Calculated properties

CdGe11Sc16 (P-4) / DFT-r2SCAN / density: 4.75 g/cm³ / ΔE vs. competing phases: 48 meV atom⁻¹ / E_coh per atom: 4.71 eV/atom / density of states at the Fermi level: 0.32 per eV per atom
CoScSi (101) surface (Pnma) / RPBE / Ead of C using RPBE: 2.02 eV
Al11K3O18 (C2) / DFT-HSE06 / calculated minimum direct band gap: 5.05 eV
AgHg2 (P63/mmc) / r²SCAN+rVV10 / heat of formation: 0.04 eV/atom
Ga11Ge2In12P23 (Pm), start: r²SCAN / GW (G0W0 from r²SCAN) / calculated Eg: 0.56 eV
As2ClO10Pr5 (C2/m) / DFT-HSE06 (remark: 4f levels left out) / calculated minimum direct band gap: 4.47 eV / calculated band gap with SOC: 4.42 eV
YGe3 (Cmcm) / DFT-r2SCAN / density: 6.15 g/cm³ / ΔE vs. competing phases: 41 meV atom⁻¹ / density of states at the Fermi level: 0.30 per eV per atom
HfMgPt2Sb2 (P-4m2) / r²SCAN+rVV10 / density: 11.01 g/cm³ / ΔE vs. competing phases: 9 meV atom⁻¹ / E_coh per atom: 5.32 eV/atom / density of states at the Fermi level: 0.00 per eV per atom
OVZr (P4/nmm) / DFT-r2SCAN / density: 6.88 g/cm³ / E_coh per atom: 6.28 eV/atom / density of states at the Fermi level: 0.484 per eV per atom
E-phase NiSiTi / DFT-r2SCAN / volume: 13.0 Å3/atom; vs observed: volume 13.19 Å³/atom (diffraction)
Al4HfLi2Ti (P4/mmm) / DFT-r2SCAN / volume: 16.0 Å3/atom
Bi3Mn2S7SbSe (Cm) / r²SCAN+rVV10, with PBEsol+U's ε∞ / highest optical phonon frequency for q → 0 including the nonanalytic term: 301 1/cm
Ni2Cu4Ag4Al5 (I4/mmm) / DFT-r2SCAN / modulus of rigidity: 47 GPa / Young's modulus: 127 GPa
BeK2S2 (Ibam) / DFT-r2SCAN / heat of formation: -1.34 eV/atom
Li2BeO2 (Pna21), neutral O vacancy / DFT-r2SCAN / M_tot(with vacancy) − M_tot(pristine): 0.00 μ_B
Mo3O14V2 (P21/m) / DFT-r2SCAN / magnetization M: 0.00 Bohr magnetons per atom
Y2NiRhBi2 (P-4m2), (112) surface, no spin / DFT-r2SCAN / E_vac − EF: 3.71 eV
Ca2GeO5Zn (Pnma) / DFT-PBEsol / compression modulus: 93 GPa
S3Sb16Se21 (P-1) / r²SCAN+rVV10 / density: 5.58 g/cm³ / ΔE vs. competing phases: 2 meV atom⁻¹ / E_coh per atom: 3.06 eV/atom
Ba2O3 (P4/nmm) / DFT-HSE06 / calculated Eg: 2.87 eV
Ta3V2Si3B (P63/mcm) / DFT (LDA) / calculated Eg: 0.00 eV
Ba4Bi3KSr3Te3 (R3) / DFT-HSE06 / calculated Eg: 1.64 eV
Cs2Ge3Ir2Pt (Cmcm) / DFT-PBEsol / density: 8.71 g/cm³ / ΔE vs. competing phases: 65 meV atom⁻¹ / density of states at the Fermi level: 0.22 per eV per atom
TlZnB5O10 (P21/c) / DFT-HSE06 / calculated Eg: 3.39 eV
Ca2Te3Tl2 (R-3m) / DFT-r2SCAN / density: 5.98 g/cm³ / ΔE vs. competing phases: 19 meV atom⁻¹ / E_coh per atom: 3.40 eV/atom
Th2SiTe2 (P-3m1) / r²SCAN+D4 / heat of formation: -1.06 eV/atom
P3S6Tm7 (P-31m) / DD-RSH-CAM (remark: 4f levels left out) / calculated DD-RSH-CAM direct–fundamental gap difference Eg,dir − Eg: 1.09 eV
CGaHf2 (Cmcm) / DFT-r2SCAN / density: 11.60 g/cm³ / E_coh per atom: 6.58 eV/atom / density of states at the Fermi level: 0.277 per eV per atom
AlCaO6TiY (Pc) / r²SCAN, of the electrons alone, at long wavelengths / refractive index (RI): 2.122 / birefringence Δn: 0.026
S6Sc2Ta (R-3) / vdW-DF-cx / magnetization M: 0.00 Bohr magnetons per atom
Ag2AlZr2 (101) surface (P4/mbm) / DFT-r2SCAN / surface energy γ: 1.48 J/m^2
Ti5OsSi12O36 (C2) / r²SCANh (remark: the magnetic order is undecided) / max. atomic moment: 0.99 μ_B / magnetic polarization J: 0.04 T